DFT results

compound	space group	system	functional	remark	result	experiment
ordered Rb1.5KLi0.5Sb	R-3m, No. 166	-	HSE	-	unit-cell parameter a 6.135 Å; cell parameter along the c axis 29.51 Å; D_calc 3.030 g/cm³; average nearest-neighbor distance 3.302 Å	-
Cs2I6LiV	P-3m1, No. 164	-	PBEsol+DMFT	-	largest lasting magnetic moment of any d shell in the paramagnetic regime 2.167 μ_B; largest instantaneous d-shell magnetic moment 2.426 μ_B	-
C5FeO5	C2/c, No. 15	-	LAK	doubtful	hole effective mass (harmonic mean over directions) 6.598 m_e	-
ordered CdS0.25Se0.5Te0.25	I-42m, No. 121	-	GGA-PBEsol	-	lowest optical phonon frequency at Γ (imaginary shown as negative) 40.72 cm⁻¹	-
CoFeGa2Mo2V2	P-4m2, No. 115	-	r²SCAN	-	DOS within ~0.2 eV of EF 0.846 states/eV per atom; DOS spin polarization near EF -12.03 %; largest atomic spin magnetic moment 2.434 μ_B	-
Cd2GeSe4	P1, No. 1	-	r²SCAN	-	total-energy difference E − E(ordered I-42m) 72.25 meV atom⁻¹	-
Ag5Ni3Pt	Imm2, No. 44	ferromagnetic	BEEF-vdW	-	magnetic moment 0.13 μB/atom	-
CuFe2CoNi	P4mm	-	GGA-PBEsol	-	computed electronic band gap 0.00 eV	-
CaMn2O5	Pmmn	+1% uniaxial strain along [001]	AM05	-	magnetic moment 0.00 μB/atom	-
Au6In2Sn	C2/m, No. 12	-	GGA-PBEsol	-	average volume per atom 19.1 Å3/atom	-
zinc-blende BeSe	F-43m	-	r²SCAN	-	average volume per atom 17.2 Å3/atom	-
C4Cl6Ge2O4Ru	P21/c	at 3 GPa	rVV10	-	average volume per atom 18.6 Å3/atom	C4Cl6Ge2O4Ru (P21/c) at ambient pressure: volume 22.58 Å³/atom (diffraction)
C7H5NO5	P-1, No. 2	(001) plane strained biaxially by -0.75%	r2SCAN+D3(BJ)	doubtful	me* 3.45 m_e	-
S	Pnnm, No. 58	(001) plane strained biaxially by -1.5%	LDA	-	computed electronic band gap 1.87 eV	unstrained S (native sulfur, Fddd): band gap 2.6 eV (approximate)
AsGa6Sb5	Pmm2, No. 25	-	M08-SO	doubtful: the run may have ended in a false, metastable or unconverged electronic or spin state	computed electronic band gap 0.88 eV	-
Al3CuGe2In3	P-62m, No. 189	-	MS-PBEl	-	DOS within ~0.2 eV of EF 0.425 states/eV per atom	-